Calculated properties

With BLYP, we obtain for Ge2SiSn (I-42d) a lowest zone-center optical phonon frequency (negative if imaginary) of 70.73 cm⁻¹.

With PBE+D3(BJ), we obtain for GaInSeTe (R3m) (+1.2% isotropic strain within the (0001) plane) (remark: without LO-TO splitting) a top zone-centre optical mode of 246 cm⁻¹.

With GGA-PBE, we obtain for TaSiC2 (P63mc) a formation energy of 0.07 eV/atom.

Calculations on PdNi3Pt2Si2 (Pm) (on the lattice of PdNi3Ge2Si2) with GGA-PBE (remark: doubtful) yield a D(E) averaged from about 0.2 eV below to about 0.2 eV above E_F of 0.392 states/eV per atom.

With PET-MAD-S 1.6 (machine-learned potential), we obtain for O4SnTi (Pnc2) (-0.8% [010] uniaxial strain) a V/N of 11.1 Å^3/atom.

Calculations on LiSbSe2 (R-3m) with GGA-PBEsol (remark: without LO-TO splitting) yield a top zone-centre optical mode of 246 cm⁻¹.

Calculations on Al2GaN3 (C222) (+3% isotropic strain within the (100) plane) with GLLB-SC yield a hole effective mass m_h* harmonically averaged over directions of 0.661 m_0.

With HSE06@PBE, we obtain for a 2D sheet of BiSbSeTe2 (remark: doubtful) a CBM depth below vacuum of 4.36 eV.

With r²SCAN, we obtain for PdS6Sb2 (C2/m) (remark: doubtful: it includes the strain energy of another functional's geometry) a formation energy of -0.12 eV/atom.

With r²SCAN, we obtain for rhombohedral Bi (-1.5% isotropic strain within the (0001) plane) a V/N of 36.5 Å^3/atom. In the lab, unstrained Bi (R-3m) shows a volume of 34.99 Å³/atom (4 K, diffraction).

With GGA-PBEsol, we obtain for Hf5N8Si (F-43m) a hole effective mass m_h* harmonically averaged over directions of 0.682 m_0.

Calculations on N4OSTi4 (Cm) (+3% shear, axes [100] and [010]) with r²SCAN yield a calculated band gap of 2.04 eV.

Calculations on Föppl-structure LiO (-0.75% isotropic strain within the (0001) plane) with PBE0@PBE yield a calculated direct band gap of 5.202 eV. When unstrained LiO (P63/mmc) is measured, the optical gap is 3.0 eV (powder, 295 K, UV/Vis diffuse reflectance).

With SevenNet-0 (machine-learned potential), we obtain for Zr4Co7Ge6 (Im-3m) a formation energy of -0.62 eV/atom.

Calculations on CSi (P63/mmc) with non-SCC DFTB (tight binding) yield a structural energy difference relative to the R3m form of 1118 meV atom⁻¹.

With SevenNet-l3i5 (machine-learned potential), we obtain for ZnAl2O4 spinel (Fd-3m) a lowest zone-center optical phonon frequency (negative if imaginary) of 184.7 cm⁻¹.